Calculated properties

[DFT-PBEsol] Fe4Ni intermetallic (Fmmm), +1% (001) biaxial strain: a-axis lattice constant = 2.865 angstrom, b-axis length = 3.943 angstrom, lattice parameter c = 19.41 angstrom, density = 8.546 g cm⁻³, average nearest-neighbor distance = 2.409 angstrom, d_min(Ni–first shell) = 2.403 angstrom
[PBE+U] barium holmium vanadium oxide (BaHoVO4) (Aem2): a-axis lattice constant = 5.690 angstrom, b-axis length = 5.538 angstrom, lattice parameter c = 12.61 angstrom
[DFT (r2SCAN)] hafnium zirconium titanium oxide (Hf2ZrTiO8) (Cm), -3% (010) biaxial strain: a-axis lattice constant = 10.71 angstrom, b-axis length = 4.035 angstrom, lattice parameter c = 7.633 angstrom, density = 6.715 g cm⁻³, average nearest-neighbor distance = 1.972 angstrom, d_min(Ti–first shell) = 1.878 angstrom
[DFT-PBEsol] Pb3SSeTe (I4mm): a-axis lattice constant = 4.367 angstrom, lattice parameter c = 18.50 angstrom, density = 8.097 g cm⁻³, average nearest-neighbor distance = 2.952 angstrom
[DFT-PBEsol] bismuth aluminum sulfide (BiAlS3) (R3c), at a pressure of 1 GPa: a-axis lattice constant = 6.597 angstrom, lattice parameter c = 16.41 angstrom, density = 5.352 g cm⁻³, average nearest-neighbor distance = 2.451 angstrom, d_min(Al–first shell) = 2.376 angstrom, first-shell Al bond distance (max.) = 2.471 angstrom
[PBE+U] sodium bismuth iron oxide (Na3BiFe2O6) (C2/m): a-axis lattice constant = 5.602 angstrom, b-axis length = 9.720 angstrom, lattice parameter c = 5.829 angstrom, lattice angle β of the conventional cell = 108.7 degrees
[DFT (r2SCAN)] cadmium mercury zinc sulfide (CdHgZn2S4) (P3m1): a-axis lattice constant = 3.966 angstrom, lattice parameter c = 13.24 angstrom, density = 5.266 g cm⁻³, average nearest-neighbor distance = 2.408 angstrom, d_min(Zn–first shell) = 2.322 angstrom, first-shell Zn bond distance (max.) = 2.398 angstrom
[DFT-PBE] Pt3PdGe2Si2 (Pm), +1.2% (001) biaxial strain: a-axis lattice constant = 5.867 angstrom, b-axis length = 3.672 angstrom, lattice parameter c = 6.040 angstrom, density = 11.40 g cm⁻³, average nearest-neighbor distance = 2.484 angstrom, d_min(Si–first shell) = 2.436 angstrom
[DFT-PBEsol] Mn3CuAs2 (P4mm), +2.4% uniaxial strain along [110]: a-axis lattice constant = 3.693 angstrom, lattice parameter c = 5.913 angstrom, density = 7.794 g cm⁻³, average nearest-neighbor distance = 2.410 angstrom, d_min(As–first shell) = 2.398 angstrom, first-shell As bond distance (max.) = 2.679 angstrom
[DFT (r2SCAN)] CuIn2O4 (Fd-3m): a-axis lattice constant = 8.923 angstrom, density = 6.678 g cm⁻³, average nearest-neighbor distance = 2.068 angstrom
[DFT-PBEsol] Mg2WB6 (P6/mmm): a-axis lattice constant = 3.011 angstrom, lattice parameter c = 10.48 angstrom, density = 5.997 g cm⁻³, average nearest-neighbor distance = 1.969 angstrom
[DFT (r2SCAN)] VMoN2 (P-3m1): a-axis lattice constant = 2.805 angstrom, lattice parameter c = 5.469 angstrom, density = 7.795 g cm⁻³, average nearest-neighbor distance = 2.091 angstrom
[DFT (LDA)] hafnium oxide (HfO2) (P4_2/nmc), at a pressure of 12 GPa: a-axis lattice constant = 3.481 angstrom, lattice parameter c = 4.968 angstrom, density = 11.61 g cm⁻³, average nearest-neighbor distance = 2.048 angstrom, d_min(O–first shell) = 2.048 angstrom, first-shell O bond distance (max.) = 2.484 angstrom [measured: HfO2 (phase not stated) at ambient pressure: density = 10.108 g/cm³ (X-ray diffraction)]
[DFT-PBE] magnesium tin vanadium oxide (MgSnV2O8) (Amm2): a-axis lattice constant = 5.932 angstrom, b-axis length = 5.456 angstrom, lattice parameter c = 9.261 angstrom, density = 4.132 g cm⁻³, average nearest-neighbor distance = 1.859 angstrom
[DFT-PBEsol] Ni3Cu3Al2 intermetallic (P-4m2): a-axis lattice constant = 3.653 angstrom, lattice parameter c = 6.818 angstrom, density = 7.677 g cm⁻³, average nearest-neighbor distance = 2.481 angstrom, d_min(Ni–first shell) = 2.464 angstrom, first-shell Ni bond distance (max.) = 2.583 angstrom
[DFT-PBE] CdGeN2 (P3m1), at a pressure of 3 GPa: a-axis lattice constant = 3.299 angstrom, lattice parameter c = 5.812 angstrom, density = 6.457 g cm⁻³, average nearest-neighbor distance = 1.934 angstrom
[DFT (LDA)] yttrium indium nitride (Y2InN3) (P-3m1), +1% uniaxial deformation along [0001]: a-axis lattice constant = 3.372 angstrom, lattice parameter c = 16.44 angstrom, density = 6.863 g cm⁻³, average nearest-neighbor distance = 2.376 angstrom, d_min(Y–first shell) = 2.361 angstrom, first-shell Y bond distance (max.) = 2.409 angstrom
[DFT-PBEsol] FeCo3 (Pmm2): a-axis lattice constant = 2.467 angstrom, b-axis length = 4.048 angstrom, lattice parameter c = 4.269 angstrom, density = 9.061 g cm⁻³, average nearest-neighbor distance = 2.457 angstrom, d_min(Co–first shell) = 2.451 angstrom
[DFT-PBE] lanthanum scandium oxide (LaScO3) (C2/m), at a pressure of 12 GPa: a-axis lattice constant = 12.82 angstrom, b-axis length = 3.695 angstrom, lattice parameter c = 6.237 angstrom, density = 5.848 g cm⁻³, average nearest-neighbor distance = 2.141 angstrom [measured: LaScO3 (perovskite, Pnma) at ambient pressure: density = 5.786 g/cm³ (from unit-cell volume)]
[PBE+D3(BJ)] PbCdI4 (P3m1): a-axis lattice constant = 4.368 angstrom, lattice parameter c = 13.96 angstrom, density = 5.957 g cm⁻³, average nearest-neighbor distance = 3.121 angstrom, d_min(Pb–first shell) = 3.215 angstrom, first-shell Pb bond distance (max.) = 3.216 angstrom
[DFT (r2SCAN)] ZnHgSTe (P3m1), +1.5% (0001) biaxial strain: a-axis lattice constant = 4.327 angstrom, lattice parameter c = 13.74 angstrom, density = 6.346 g cm⁻³, average nearest-neighbor distance = 2.542 angstrom, d_min(Hg–first shell) = 2.562 angstrom, first-shell Hg bond distance (max.) = 2.829 angstrom
[PBE+D3(BJ)] HfNCl (R-3m), +0.8% biaxial strain in the (0001) plane: a-axis lattice constant = 3.603 angstrom, lattice parameter c = 27.50 angstrom, density = 7.346 g cm⁻³, average nearest-neighbor distance = 2.333 angstrom, d_min(Hf–first shell) = 2.125 angstrom, first-shell Hf bond distance (max.) = 2.151 angstrom [measured: unstrained HfNCl (beta (SmSI-type), R-3m): a = 3.58, c = 27.71 Å (hexagonal setting, powder XRD)]
[rev-vdW-DF2] CdSnS2 (R3m): a-axis lattice constant = 4.072 angstrom, lattice parameter c = 23.26 angstrom, density = 4.404 g cm⁻³, average nearest-neighbor distance = 2.555 angstrom
[PBE+U] strontium calcium manganese oxide (Sr2Ca2Mn9O17) (C2): a-axis lattice constant = 10.79 angstrom, b-axis length = 6.187 angstrom, lattice parameter c = 11.62 angstrom, lattice angle β of the conventional cell = 98.90 degrees
[DFT-PBE] GaInPAs (R3m): a-axis lattice constant = 4.141 angstrom, lattice parameter c = 20.28 angstrom, density = 4.805 g cm⁻³, average nearest-neighbor distance = 2.460 angstrom, d_min(P–first shell) = 2.382 angstrom, first-shell P bond distance (max.) = 2.555 angstrom
[DFT-PBE] TmFeBC (P41): a-axis lattice constant = 3.723 angstrom, lattice parameter c = 14.38 angstrom
[PBE+U] CrAgAs2O7 (C2): a-axis lattice constant = 7.078 angstrom, b-axis length = 8.620 angstrom, lattice parameter c = 4.788 angstrom, lattice angle β of the conventional cell = 101.4 degrees
[DFT-PBE] zirconium tungsten germanide (ZrWGe4) (P2): a-axis lattice constant = 6.871 angstrom, b-axis length = 5.026 angstrom, lattice parameter c = 8.723 angstrom, density = 9.353 g cm⁻³, average nearest-neighbor distance = 2.673 angstrom, lattice angle β of the conventional cell = 90.21 degrees
[DFT-PBEsol] Sb3InO4Se2 (Amm2), at 8 GPa: a-axis lattice constant = 5.144 angstrom, b-axis length = 5.145 angstrom, lattice parameter c = 11.50 angstrom, density = 7.662 g cm⁻³, average nearest-neighbor distance = 2.315 angstrom, d_min(O–first shell) = 2.132 angstrom
[DFT-PBE] CuSbZr2O6 (P4/mmm): a-axis lattice constant = 4.073 angstrom, lattice parameter c = 8.342 angstrom, density = 5.563 g cm⁻³, average nearest-neighbor distance = 2.212 angstrom
[DFT-PBE] Hf2TiGeSi4 (Pm), -1.2% uniaxial strain along [010]: a-axis lattice constant = 5.305 angstrom, b-axis length = 3.552 angstrom, lattice parameter c = 7.134 angstrom, density = 7.286 g cm⁻³, average nearest-neighbor distance = 2.506 angstrom, d_min(Hf–first shell) = 2.715 angstrom
[PBE+D3(BJ)] Bi3SbSeTe5 (Pm), -0.8% uniaxial strain along [100]: a-axis lattice constant = 7.413 angstrom, b-axis length = 4.321 angstrom, lattice parameter c = 10.32 angstrom, density = 7.570 g cm⁻³, average nearest-neighbor distance = 3.009 angstrom, d_min(Te–first shell) = 2.987 angstrom